First-principles data

r2SCAN run on intermetallic WNb₃ in R-3m, same cell size and shape as WMo₃ finished: electronic density of states near the Fermi level (within about 0.2 eV) = 0.950 states/eV per atom, average band velocity magnitude at EF = 6.453 10⁵ m/s
HSE06 run on cesium copper sulfide CsCu₃S₂ in P-3m1, [1-100] axis strained uniaxially by -4.5% finished: computed band gap = 2.45 eV
PBEsol run on ilmenite-type lithium niobate, biaxially strained by +2.4% in the (10-10) plane (remark: doubtful) finished: harmonic mean of the directional hole effective masses = 1.808 m0
LDA+U run on zinc tin oxide ZnSnO₂ in P4mm (remark: doubtful) finished: effective mass of electrons = 0.32 m0
PBEsol run on intermetallic FePt₂Ni in P4/mmm, [001] axis strained uniaxially by +1% finished: net magnetic moment μ = 1.16 μB/atom
PET-MAD-S 1.6 (machine-learned potential) run on thortveitite-type Cd2As2O7 in C2/m finished: atomic volume = 13.7 Å³/atom [measured: volume = 13.55 Å³/atom (293 K, diffraction)]
PBEsol run on GaAlAsSb in R3m, on the lattice of GaAlPSb finished: computed band gap = 0.40 eV
PET-MAD-S 1.6+D3(BJ) (machine-learned potential) run on potassium mercury antimonide KHgSb in P6₃/mmc finished: formation enthalpy = -0.46 eV per atom
PBEsol run on cadmium scandium aluminum oxide CdScAlO₄ in R3m finished: formation enthalpy = -2.41 eV per atom
PET-OMat-S (machine-learned potential) run on InAlPSb in P3m1 finished: Hill shear modulus = 27.32 GPa, E_VRH = 69.72 GPa, second-order elastic constant C11 = 90.78 GPa, second-order elastic constant C12 = 36.53 GPa, second-order elastic constant C13 = 25.25 GPa, second-order elastic constant C33 = 111.9 GPa
r²SCAN+rVV10 run on tungsten trioxide in Pbca finished: atomic volume = 13.4 Å³/atom [measured: WO3 (P21/c): volume = 13.24 Å³/atom (diffraction)]
LDA run on antifluorite sodium selenide, biaxially strained by -1% in the (110) plane finished: atomic volume = 24.4 Å³/atom [measured: unstrained Na2Se (Fm-3m): volume = 26.31 Å³/atom (diffraction)]
PBEsol run on Ti3Al5 in Pmmm finished: atomic volume = 15.7 Å³/atom
PET-OMAD-S (machine-learned potential) run on Sn₂Si₃Ge₅ in Cm, biaxially strained by +2.4% in the (100) plane finished: atomic volume = 24.6 Å³/atom
GLLB-SC run on InAl₃P₂As₂ in Pmm2 finished: harmonic mean of the directional hole effective masses = 0.319 m0
PBEsol run on hcp silver, biaxially strained by -1.2% in the (10-10) plane finished: wavenumber of the lowest-lying optical phonon at the Brillouin zone centre (negative if imaginary) = 74.59 cm^-1